With GGA-PBEsol, we obtain for the (100) surface of NiCu5 (C2/m) (6.1 Å thick) a surface energy of 1.73 J/m². With PET-MAD-S 1.6 (machine-learned potential), we obtain for a sheet of TiPtSeS2Te an energy of formation of -0.83 eV per atom. With GGA-PBE, we obtain for a manganese-for-molybdenum substitution (MnMo) in molybdenum disilicide (Fmmm) (+0.75% (110) epitaxial strain, dopant fraction 1/9) a density of states within about 0.4 eV of the Fermi level of 0.191 states/eV per atom, a spin polarisation near the Fermi level of 18.48 %, a net spin moment of the cell of 0.664 μB and a largest spin moment on one atom of 0.668 μB. With r²SCAN, we obtain for L12 AgAu3 (remark: doubtful: it includes the strain energy of another functional's geometry) an energy of mixing from Ag and Au in the Fm-3m structure of -57.81 meV/atom. Calculations on W2MoSi6 (C2/m) with GGA-PBE yield an energy of formation of -0.38 eV per atom. In the lab, InSb (F-43m) shows a volume of 34.12 Å³/atom (diffraction). Calculations on wurtzite indium antimonide with GGA-PBE yield a volume of 36.5 Å³ per atom. Calculations on a 2D form of Hf4S3TeSe4 with LDA (remark: doubtful) yield an ionization potential of 5.39 eV. With GGA-PBEsol, we obtain for neutral interstitial carbon (C(i)) in ScTaH2 (Pmmm) (32-atom cell, μi = μi(pure element)) a defect formation energy of 0.23 eV. With PBE+D3(BJ), we obtain for SnCuO2 (P4mm) a lattice constant a of 3.859 Å, a density of 5.885 g/cm³ and a mean distance to the nearest neighbour of 2.035 Å. With r²SCAN, we obtain for Bi2OSe2 (P4/nmm) (remark: doubtful: it includes the strain energy of another functional's geometry) an energy of formation of -0.73 eV per atom. Calculations on the (001) surface of Ni2Ge (Pnma) (14.6 Å film) with GGA-PBE yield a work function of 4.48 eV. With r2SCAN+D4, we obtain for neutral interstitial copper (Cu(i)) in potassium bismuth sulfide (R-3m) (28-atom cell, μi = μi(pure element)) a defect formation energy of 2.03 eV.